First-principles data

HSE06 gives CoPt4Cu3 (I4/mmm) (remark: doubtful: it includes the strain energy of another functional's geometry) an E_f of -0.2 eV atom⁻¹.
SevenNet-l3i5 (machine-learned potential) gives delafossite AgInO2 (R-3m) a volume of 15 Å^3/atom. When it is measured, the volume is 14.63 Å³/atom (diffraction).